| Compound | Symmetry | Case | lab value | Method | Volume [Å³/atom] |
|---|---|---|---|---|---|
| As2 Ga3 In2 Sb3 | R3m | +1% biaxial strain in the (10-10) plane | - | r2SCAN+rVV10 | 28.8 |
| Mo1 S4 Sn1 | R3m | - | - | rVV10 | 20.8 |
| Pd3 Ti1 Zn2 | P4/mmm | - | - | HSE06 | 14.6 |
| Ge1 Ti1 | P213 | - | - | PET-OMAD-S (machine-learned potential) | 15.8 |
| MgZn3S2Se2 | R3m | -1% uniaxial strain along [0001] | - | BEEF-vdW | 22.8 |
| Al6 Cu1 Pt4 Rh1 | I4/mmm | - | - | PET-OMat-S (machine-learned potential) | 14.5 |
| C2 Ga2 Mo1 Ta3 | P3m1 | - | - | r2SCAN+SOC | 13.9 |
| F6 Ga1 Sc1 | R-3 | - | - | PET-MAD-S 1.6 (machine-learned potential) | 13.3 |
| yttrium orthovanadate | P4/nbm | - | YVO4 (I41/amd): volume = 13.28 Å³/atom (diffraction) | r²SCAN | 11.7 |
| YBrCl2 | P1 | - | - | LDA | 27.6 |
| B1 O4 V1 | I-4 | - | - | PBEsol | 15.0 |
| As2 Ga6 P3 Sb1 | Cm | - | - | HSE06 | 22.5 |
| MnAlSn | Pnma | - | - | PET-OMat-S (machine-learned potential) | 15.8 |
| Ba1 Rh2 Sn1 | R-3m | - | - | PBEsol | 24.6 |
| Al1 Ga1 Sc6 Si4 | C2/m | -0.8% biaxial strain in the (001) plane | - | PBEsol | 18.0 |
| Al3 Co1 Ni1 Ru1 | P4mm | +2% biaxial strain in the (001) plane | - | PBEsol | 12.4 |
| β′-TiNi2Al | - | - | - | PBEsol | 12.4 |
| InSn | P4/mmm | - | - | r²SCAN | 27.0 |
| ε-Cu3Sn | Pmmn | -2.4% biaxial strain in the (010) plane | unstrained Cu3Sn (Pmmn): volume = 14.05 Å³/atom (diffraction) | PBEsol | 13.6 |
| manganese | R-3m | at 5 GPa | Mn (I-43m) at ambient pressure: volume = 12.20 Å³/atom (diffraction) | CHGNet 0.3.0 (machine-learned potential) | 10.4 |
| Al3 In1 O8 Zn2 | R-3m | - | - | PET-OMat-S (machine-learned potential) | 10.6 |
| O4 P1 W1 | Amm2 | - | - | HSE06 | 15.5 |
| Fe3Ge | Pm-3m | -2% uniaxial strain along [111] | unstrained Fe3Ge (P63/mmc): volume = 12.21 Å³/atom (diffraction) | PBEsol | 11.4 |
| C4 Si3 Ti1 | Pmm2 | - | - | r²SCAN | 11.0 |
| BeZn3Te4 | P-43m | - | - | PBEsol | 26.4 |
| Bi4 S7 Sn1 | P-3m1 | - | - | vdW-DF2 | 28.9 |
| La2 Sb1 Te1 | R-3m | - | - | LDA | 32.5 |
| tantalum tetrafluoride | I4/mmm | -3% biaxial strain in the (001) plane | - | LDA | 11.3 |
| Au1 Mg1 Se4 Zn2 | I-42m | - | - | r²SCAN | 24.2 |
| In1 K1 S1 | Cmcm | - | - | HSE06 | 30.1 |
| F5 K4 Tl1 | I4 | - | - | PBEsol | 19.2 |
| Cd1 O1 Te2 Zn2 | Imm2 | - | - | PBEsol | 22.9 |